Computed values

## CsKNa2Te2 (space group #11)
HSE06 results
average volume per atom: 38.1 Å3/atom

## Zr6BSb2 (space group #189)
r²SCAN results
average volume per atom: 20.6 Å3/atom

## Rb10CuAuO4Te2 (space group #139)
SCAN results
average volume per atom: 33.1 Å3/atom

## V2PdNi (space group #65)
r2SCAN+rVV10 results
average volume per atom: 12.6 Å3/atom

## Ag10CuAu3 (space group #6)
PET-OMat-S (machine-learned potential) results
average volume per atom: 17.5 Å3/atom

## YRu4P2 (space group #136)
PBEsol results
average volume per atom: 14.6 Å3/atom

## NbWO5 (space group #15)
PET-OMat-S (machine-learned potential) results
average volume per atom: 12.9 Å3/atom

## Cr6PdRh (space group Pm-3)
r²SCAN results
average volume per atom: 12.3 Å3/atom

## HfZr3VN5 (space group #107)
r²SCAN results
remark: not the ground state
average volume per atom: 11.6 Å3/atom

## ScSbSe2Te (space group #8)
PET-OMat-S+D3(BJ) (machine-learned potential) results
average volume per atom: 26.7 Å3/atom

## Hf6Zr2C4N (space group #12)
PBEsol results
average volume per atom: 14.9 Å3/atom

## Mn2ZrSe4 (space group #2)
PBEsol results
average volume per atom: 20.1 Å3/atom

## SrNiGa3 (space group I4mm)
r2SCAN+rVV10 results
average volume per atom: 18.8 Å3/atom

## NiAl (space group #198)
EAM (force field) results
average volume per atom: 14.3 Å3/atom
observed: NiAl (Pm-3m): volume = 11.96 Å³/atom (diffraction)

## In4PAsBiSb (space group #6)
PBEsol results
average volume per atom: 31.3 Å3/atom

## CsRbTe3 (space group #36)
r²SCAN results
average volume per atom: 44.6 Å3/atom

## Hf2S3Se (space group #6)
rVV10 results
average volume per atom: 23.5 Å3/atom

## Cd2HgTe3 (space group Pmn21)
Stillinger-Weber (force field) results
average volume per atom: 33.9 Å3/atom

## Hf2ZrNi4As4 (space group #121)
PBEsol results
average volume per atom: 16.9 Å3/atom

## YSc3Pd8Cu4 (space group Immm)
r²SCAN results
average volume per atom: 15.7 Å3/atom

## Ta3NbS8 (space group #160)
rev-vdW-DF2 results
average volume per atom: 19.4 Å3/atom

## CdSe (space group #5)
MACE-MPA-0 (machine-learned potential) results
average volume per atom: 26.6 Å3/atom
observed: CdSe (P63mc): volume = 28.05 Å³/atom (diffraction)

## ScCrO4 (space group #141)
MACE-MPA-0 (machine-learned potential) results
average volume per atom: 12.1 Å3/atom

## LuY2Fe9 (space group #166)
r²SCAN results
average volume per atom: 15.5 Å3/atom

## Sr2Ag (space group #12)
PET-OMAD-S (machine-learned potential) results
average volume per atom: 37.7 Å3/atom

## Zr2TaNbGe2 (space group #71)
PBEsol results
average volume per atom: 18.2 Å3/atom

## MgSc3In (space group #63)
r²SCAN results
average volume per atom: 23.1 Å3/atom

## Pt3Cu4Pb (space group #2)
PBEsol results
average volume per atom: 14.3 Å3/atom

## Ca2GaSi (space group #38)
r²SCAN results
average volume per atom: 25.0 Å3/atom

## PbPtF6 (space group R-3m)
SevenNet-0 (machine-learned potential) results
average volume per atom: 14.3 Å3/atom

## Ti4C2SbP (space group #187)
r²SCAN results
average volume per atom: 13.7 Å3/atom

## Lu2W3O12 (space group #15)
r²SCAN results
average volume per atom: 13.1 Å3/atom